Task: estimate the DFT-PBE result for Sn4Ge3Si3 (Imm2, no. 44).
Answer: volume 27.5 Å^3/atom

Task: estimate the DFT-PBE result for Sc4AlN5 (I4/mmm) (+2% uniaxial strain along [100]).
Answer: unit-cell edge length c 21.95 Å, mass per unit volume 4.132 g/cm^3, mean NN distance 2.148 Å, distance from aluminum to the closest atom in its first coordination shell 2.062 Å, longest center-to-vertex distance in the Al coordination polyhedron 2.251 Å and average strain perpendicular to the loading direction -0.344 %

Q: What does SevenNet-0 (machine-learned potential) give for the lutetium scandium aluminum oxide LuScAl2O6 (P4/mmm, no. 123)?
A: The volume is 9.9 Å^3/atom.

Q: What does BLYP give for the titanium molybdenum tin sulfide TiMo2SnS8 (C2/m, no. 12) (under biaxial strain of +1.6% in the (001) plane, other dimensions fixed)?
A: The density of states N(E) averaged over approximately EF ± 0.4 eV is 0.528 states/eV per atom.

Q: What does rev-vdW-DF2 give for Ge2O3 (Cmcm, no. 63)?
A: The ΔHf is -1.48 eV atom⁻¹.

Q: What does DFT (LDA) give for the lanthanum yttrium aluminum oxide LaYAl2O6 (R32, no. 155) (uniaxial strain ∥ [11-20]: +2.4%) (remark: doubtful: the cells may differ in a second way, such as a distortion that only some of them made, so their differences needn't come from the stated change)?
A: The direction-averaged hole mass mh (harmonic mean) is 1.042 m_0.

Q: What does PET-OMat-S (machine-learned potential) give for InSn5 intermetallic (F222, no. 22) (+2% (001) biaxial strain)?
A: The volume is 28.8 Å^3/atom.

Task: estimate the DFT-PBE result for MnFeNi6 (P4/mmm).
Answer: density of states N(E) averaged over approximately EF ± 0.2 eV 0.664 states/eV per atom, spin polarization near the Fermi level -38.88 % and largest local magnetic moment (spin contribution) 3.462 μ_B

Task: estimate the DFT-PBE result for GaAlP2 (P-4m2) (+0.5% biaxial strain in the (001) plane).
Answer: lowest ω_opt(Γ) (< 0 if imaginary) 94.31 cm^-1

Q: What does DFT-PBEsol give for NaCl-type NaH (+1% (001) biaxial strain)?
A: The energy relative to the unstrained structure is 0.396 meV atom⁻¹ and the average in-plane stress (tensile positive) is 0.492 GPa.

Q: What does DFT (LDA) give for L10 FeNi (+1% (001) biaxial strain)?
A: The density of states N(E) averaged over approximately EF ± 0.2 eV is 0.670 states/eV per atom, the average Fermi velocity is 4.345 10⁵ m/s, the spin polarization near the Fermi level is -23.95 %, the largest local magnetic moment (spin contribution) is 2.466 μ_B, the energy relative to the unstrained structure is 1.555 meV atom⁻¹ and the average in-plane stress (tensile positive) is 3.019 GPa.
Measurements on unstrained FeNi (alloy, Fm-3m) find an ordered moment of 2.6 μB (for Fe, neutron diffuse scattering).

Task: estimate the vdW-DF result for the barium calcium tungsten oxide Ba2CaWO6 (I4/m, no. 87) (-1.5% (110) biaxial strain) (remark: doubtful).
Answer: effective mass of electrons 0.90 m_0

Q: What does MACE-MPA-0 (machine-learned potential) give for RuPtNi2Ge4 (Pm)?
A: The lowest ω_opt(Γ) (< 0 if imaginary) is 76.27 cm^-1.

Task: estimate the vdW-DF-cx result for the titanium tungsten oxide TiWO5 (I4mm, no. 107) (remark: doubtful).
Answer: effective mass of electrons 0.37 m_0

Q: What does DFT-PBE give for Sn2GeSi3N8 (Pm, no. 6) (-3% (010) biaxial strain)?
A: The volume is 12.2 Å^3/atom.

Q: What does PBE+D3 give for InBNP (P3m1) (at 4 GPa)?
A: The computed bandgap is 0.00 eV.

Task: estimate the AM05 result for NaCl-type HfC.
Answer: volume 12.2 Å^3/atom

Q: What does DFT-r2SCAN give for CoF2 (P42/mnm) (-1.2% biaxial strain in the (001) plane)?
A: The total magnetic moment per atom is 0.00 μB/atom.

Q: What does CHGNet 0.3.0+D3(BJ) (machine-learned potential) give for Hf2ZrTiO8 (I-4) (+2.4% biaxial strain in the (100) plane, other dimensions held)?
A: The energy relative to the unstrained structure is 12.77 meV atom⁻¹ and the average in-plane stress (tensile positive) is 7.301 GPa.

Q: What does PET-OMat-S (machine-learned potential) give for antiperovskite Sc3InN (Pm-3m)?
A: The longitudinal wave speed cL in a polycrystal is 6.639 km s⁻¹, the shear sound speed (polycrystalline) is 4.128 km s⁻¹ and the Debye temperature from elastic constants is 518.0 K.

Task: estimate the DFT-r2SCAN result for T2-V5B2Si (+2% (001) biaxial strain).
Answer: perpendicular strain ε⊥ along the (001) normal -1.049 %

Q: What does DFT-PBE give for the gallium aluminum arsenide Ga3AlAs4 (P-4m2, no. 115) (+2% (001) biaxial strain)?
A: The computed bandgap is 0.25 eV.
Measurements on Ga0.75Al0.25As (alloy, F-43m) find a band gap of 1.81 eV (film, 300 K, direct, reflectivity).

Task: estimate the DFT-PBEsol result for CaCu5-type LaNi5 (P6/mmm).
Answer: a 4.914 Å, unit-cell edge length c 3.918 Å, mass per unit volume 8.761 g/cm^3, mean NN distance 2.489 Å, distance from lanthanum to the closest atom in its first coordination shell 2.837 Å and longest center-to-vertex distance in the La coordination polyhedron 3.143 Å
Experimentally, LaNi5 (P6/mmm) has a = 5.013, c = 3.986 Å (CaCu5 type, 298 K, X-ray diffraction) and a density of 8.3 g/cm³ (298 K, as-cast).

Task: estimate the DFT-PBE result for a sheet of RuNbTe4.
Answer: density of states N(E) averaged over approximately EF ± 0.2 eV 0.236 states/eV per atom